Calculated properties

At the BEEF-vdW level, rock salt yttrium monosulphide shows a formation energy of -2.01 eV per atom. According to DFT (PBEsol), BaFeSi₄O₁₀ (P4/ncc, #130) has a lattice constant a of 7.512 Å and a lattice constant c of 16.226 Å. In the lab, it shows a = 7.495, c = 16.05 Å (gillespite, X-ray diffraction). At the B3LYP level, CaFe₄Sb₁₂ skutterudite (remark: in its own antiferromagnetic order) shows a magnetic moment of 0.00 μB per atom. According to BLYP, pyromorphite (lead chloride phosphate) has a formation energy of -1.89 eV per atom. At the revTPSS level, CdI2-type vanadous chloride (P3̄m1, #164) (remark: it relaxed far from the starting structure) shows a lattice constant a of 3.504 Å and a lattice constant c of 7.734 Å. In the lab, VCl2 (P-3m1) shows a = 3.601, c = 5.835 Å (CdI2 type). At the revPBE level, cubic barium metastannate (Pm3̄m, #221) (remark: of the electrons alone, at long wavelengths) shows a refractive index of 2.33 and a birefringence of 0.000. In experiments on BaSnO3 (Pm-3m), the refractive index is 2.07 (single crystal, at 800 nm, melt-grown, ellipsometry). According to DFT (PBEsol), barium diazide (P2₁/m, #11) has a volume of 15.8 Å³ per atom. According to MS2, zircon (ZrSiO₄) has a formation energy of -3.23 eV per atom. As measured, ZrSiO4 (I41/amd) has a formation enthalpy of -2033.4 kJ/mol (zircon, 298 K). According to rev-vdW-DF2, Reuss's bound, as under hydrostatic pressure, alpha-beryllium dihydride (Ibam, #72) has a bulk modulus of 24 GPa. According to r²SCAN0, Cs2ZnGe3Te8 (P212121) (on the r2SCAN+rVV10 structure) has a calculated least direct gap of 1.92 eV. In experiments on it, the band gap is 1.07 eV (orthorhombic). At the optB86b-vdW level, beta-iron monoboride shows a lattice constant a of 5.389 Å, a lattice constant b of 2.938 Å and a lattice constant c of 3.977 Å. Experiment gives it a = 5.505 Å (powder XRD, on the paper's own axes). According to hybrid DFT (HSE06), otavite (cadmium(II) carbonate) has a formation energy of -1.42 eV per atom. When it is measured, the formation enthalpy is -750.6 kJ/mol. According to RPA, LuNi (Pnma) (on the r2SCAN structure) has a formation energy of -0.44 eV per atom. Measurements on LuNi (Pnma) find a formation enthalpy of -95 kJ/mol, or -0.49 eV per atom (give or take 0.023, by high-temperature direct synthesis calorimetry). According to PBE0, AgBiP2S6 (P-1) (remark: it relaxed far from the starting structure) has a volume of 24.1 Å³ per atom. Experimentally, it has a volume of 21.67 Å³/atom (293 K, diffraction). At the vdW-DF3-opt2 level, zinc indium telluride (I4̄, #82) shows a calculated least direct gap of 0.76 eV. In experiments on ZnIn2Te4 (I-4), the smallest direct gap is 1.87 eV (reflectivity). According to hybrid DFT (HSE06), Mn₅Si₃O₁₂ garnet has a calculated least direct gap of 2.83 eV.